First-principles data

When LuInO3 [Pnma] is calculated with DFT (r2SCAN), the heat of formation is -2.78 eV/atom.
When MnWO3F3 [P1, #1] is calculated with r²SCAN+U, the bulk elastic modulus is 32 GPa.
When BeV2O6 [C2/c] is calculated with DFT (r2SCAN), the heat of formation is -2.60 eV/atom.
When YbNbO4 [C2/c] is calculated with DFT (r2SCAN), the cell volume per atom is 11.9 Å³ per atom.
We ran r²SCAN+rVV10 on LiPbOBr [#62] and found that its calculated VBM–CBM gap is 2.77 eV.
When YCo<sub>2</sub>S [#99] (nonmagnetic calculation) is calculated with DFT (r2SCAN), the cell volume per atom is 15.2 Å³ per atom.
We ran DFT (r2SCAN) on W<sub>9</sub>B<sub>4</sub>P<sub>4</sub> [#115] (nonmagnetic calculation) and found that its mass density is 14.11 g/cm3, its cohesive energy per atom is 6.75 eV/atom and its DOS(E<sub>F</sub>) is 0.37 per eV per atom.
When LiScBr<sub>4</sub> [#3] is calculated with r²SCAN+rVV10, the mass density is 3.90 g/cm3, the E<sub>hull</sub> (compound itself excluded from the hull) is 19 meV/atom and the cohesive energy per atom is 3.82 eV/atom.
When CuReO4 [I-4] is calculated with hybrid DFT (HSE06), the calculated VBM–CBM gap is 2.72 eV.
We ran DFT (PBE) on Rb<sub>3</sub>TlO<sub>3</sub> [#2] and found that its cell volume per atom is 24.4 Å³ per atom.
We ran DFT (PBE) on La<sub>2</sub>HfN<sub>3</sub>F [#129] and found that its cell volume per atom is 16.4 Å³ per atom.
When GdMn<sub>3</sub>B<sub>2</sub> [#191] is calculated with DFT (r2SCAN), the rigidity modulus is 104 GPa and the tensile modulus is 235 GPa.
When LaRhB [#198] is calculated with DFT (r2SCAN), the mismatch between the occupied parts of the Rh d band and the copper d band is 0.23 eV.
We ran r²SCAN+U on MgCr<sub>2</sub>O<sub>4</sub> [#63] and found that its total magnetic moment per atom is 0.00 Bohr magnetons per atom.
When Au<sub>3</sub>Mo<sub>2</sub>F<sub>20</sub> [#83] is calculated with r²SCAN+U, the cell volume per atom is 24.1 Å³ per atom.
We ran DFT (r2SCAN) on CaPtBe [#194] (nonmagnetic calculation) and found that its heat of formation is -0.74 eV/atom.
We ran HSEsol on TlInSe<sub>2</sub> [#119] and found that its heat of formation is -0.57 eV/atom.
We ran r²SCAN+rVV10 on Li<sub>5</sub>Tl<sub>3</sub>Br<sub>12</sub> [#1] and found that its mass density is 4.98 g/cm3, its E<sub>hull</sub> (compound itself excluded from the hull) is 32 meV/atom and its cohesive energy per atom is 2.81 eV/atom.
We ran DFT (PBE) on B2 ScPt and found that its mass density is 11.06 g/cm3, its cohesive energy per atom is 6.05 eV/atom and its DOS(E<sub>F</sub>) is 0.63 per eV per atom.
When Li<sub>3</sub>TlI<sub>4</sub> [#31] is calculated with DFT (PBE), the total magnetic moment per atom is 0.00 Bohr magnetons per atom.
When LiVOF<sub>3</sub> [#4] is calculated with r²SCAN+U (remark: the magnetic order is undecided), the max. atomic moment is 0.76 μ_B, the magnetization is 0.17 T and the energy of the lowest non-ferromagnetic order relative to the ferromagnetic state is 0.0 meV per magnetic atom.
We ran DFT (r2SCAN) on GdPt<sub>6</sub>Tl [#225] and found that its heat of formation is -0.50 eV/atom.
We ran DFT (PBEsol) on C15 ScIr<sub>2</sub> [#227] (compare: structure) and found that its V<sub>0</sub> (PBEsol) is 16.37 Å³ per atom and its PBEsol formation enthalpy ΔH<sub>f</sub> at 0 K is -0.726 eV/atom. In experiments on it, the volume is 16.53 Å³/atom (diffraction) and the formation enthalpy is -199 kJ/mol (by direct synthesis calorimetry).
When Eu<sub>3</sub>SnI<sub>8</sub> [#6] is calculated with r²SCAN+rVV10, the heat of formation is -1.49 eV/atom.